DFT results

trigonal PbMgSe2 (P-3m1) / PET-OMAD-S (machine-learned potential) / lowest optical phonon at the zone centre (negative if imaginary): 62.84 cm⁻¹
rhombohedral Pb7Si (R3m) / DFT-PBEsol / density of states within about 0.2 eV of the Fermi level: 0.272 states/eV per atom / shear modulus (Hill average): 10.25 GPa / Young's modulus (Hill average): 27.84 GPa / elastic constant C11: 47.35 GPa / elastic constant C12: 26.50 GPa / elastic constant C13: 23.34 GPa
CsCl-type AlRu / DFT (LDA) / volume: 13 Å³ per atom [experiment: volume = 13.39 Å³/atom (diffraction)]
tetragonal CuNi2Nb (I4/mmm) / r2SCAN-L / energy of formation: -0.1 eV per atom
hexagonal Al2MnSi (P6_3/mmc) / SevenNet-l3i5 (machine-learned potential) / bulk modulus: 108 GPa
cubic GaPtGe (F-43m) / DFT (LDA) / bulk modulus: 142 GPa
tetragonal CoTiSi (P4/nmm) / DFT (LDA) / volume: 13 Å³ per atom
W2VS5Te (Cm) / HSE06+D3(BJ) (remark: doubtful: it includes the strain energy of another functional's geometry) / energy of formation: -0.9 eV per atom
cubic LiTeF6 (Fm-3m), at the lattice parameters of AgTeF6 / optB88-vdW / calculated band gap: 0.0 eV
monoclinic Ge2Nb2O7 (C2/m) / GW (G₀W₀@r2SCAN) / calculated smallest direct gap: 2.799 eV
orthorhombic Cd5MgTe6 (C222), +1.5% [010]/[001] shear strain / DFT-r2SCAN / lowest optical phonon at the zone centre (negative if imaginary): 35.51 cm⁻¹
rhombohedral Al3In2As4Sb (R3m) / DFT-r2SCAN / energy of formation: -0.4 eV per atom
orthorhombic Pt2Mn (Immm) / DFT-r2SCAN (remark: not the ground state) / density: 16.34 g/cm³ / mean distance to the nearest neighbour: 2.719 Å / lattice constant a: 2.790 Å / lattice constant b: 3.744 Å / lattice constant c: 8.660 Å / mean distance from the Mn site to its 12 nearest neighbours: 2.767 Å
rhombohedral AlTi2N (R3m) / MVS / density of states within about 0.2 eV of the Fermi level: 0.425 states/eV per atom / mean Fermi velocity: 3.952 10⁵ m/s
MgSe (R3m), +3% uniaxial strain along [1-100], other dimensions held / PBEsol+D3(BJ) / calculated smallest direct gap: 2.479 eV [experiment: unstrained MgSe (zincblende, F-43m): band gap = 4.0 eV]
tetragonal Al4NPSbAs (I-4) / PET-OMat-S (machine-learned potential) / bulk modulus: 84 GPa